Simulation summary

PBEsol predicts that low cristobalite (silicon dioxide) has a ρ<sub>calc</sub> of 2.224 g/cm^3, a nearest-neighbor distance averaged over all atoms of 1.620 Å, a cell length a of 5.049 Å and a minimum nearest-neighbour distance for Si of 1.620 Å. As measured, it has a density of 2.26 g/cm³ (cristobalite, X-ray density, phase in fly ash sintered at 1200 C, X-ray diffraction) and a = 4.969, c = 6.926 Å (powder, 303 K, diffraction).
r2SCAN gives InCu2Sn (P-6m2) (remark: without LO-TO splitting) an ω<sub>max</sub>(Γ) of 221 cm^-1.